Simulation summary

Co₂IrPd intermetallic [#11]; HSE06; net magnetic moment: 1.26 μB per atom
MoPt₃ intermetallic [#221], +1.5% biaxial strain in the (001) plane, other dimensions held; PBEsol; net magnetic moment: 0.46 μB per atom
platinum molybdenum sulfide Pt₂MoS₆ [#12]; HSE06; net magnetic moment: 0.22 μB per atom
magnesium manganese platinum nitride MgMnPt₂N [#123]; LDA+SOC (remark: not the ground state); net magnetic moment: 0.41 μB per atom
L12 FePt₃ [#221], +0.8% biaxial strain in the (001) plane; SCAN+rVV10 (remark: not the ground state); net magnetic moment: 1.13 μB per atom [observed: unstrained Fe0.25Pt0.75 (alloy, Fm-3m): saturation moment per atom 0.94 μB (4.2 K, magnetization)]
CrNi₆Sn intermetallic [#123]; r2SCAN; net magnetic moment: 0.27 μB per atom
Mn₃CoIn₄ intermetallic [#123], on the lattice of Mn3CoSn4; PBEsol (remark: doubtful); net magnetic moment: 1.12 μB per atom
tantalum titanium oxide Ta₃TiO₈ [#121]; WC (remark: doubtful: the run may have ended in a false, metastable or unconverged electronic or spin state); net magnetic moment: 0.06 μB per atom
lanthanum cobalt indium sulfide La₃CoInS₇ [#173], spins ferromagnetic; HSE06; net magnetic moment: 0.08 μB per atom
iridium fluoride IrF₄ [#43], at 7.5 GPa; LDA (remark: doubtful: the smearing may have much effect on the result); net magnetic moment: 0.21 μB per atom
silver nickel vanadium sulfide AgNi₂VS₄ [#111], +2% biaxial strain in the (001) plane, other dimensions held; v2-sregTM; net magnetic moment: 0.24 μB per atom
Mn1 Pt1 S1 Se3 [#6], spins 120° spiral; rev-vdW-DF2; net magnetic moment: 0.00 μB per atom
VTe2 [P-6m2], on the lattice of MoTe2; LDA; net magnetic moment: 0.26 μB per atom
Y4Co3Zn [Pmm2], +1% biaxial strain in the (010) plane; WC; net magnetic moment: 0.15 μB per atom
Mg2Gd3Cd [Cmmm]; BEEF-vdW; net magnetic moment: 3.78 μB per atom
Rh₄Fe intermetallic [#166], at 12 GPa; r2SCAN; net magnetic moment: 0.65 μB per atom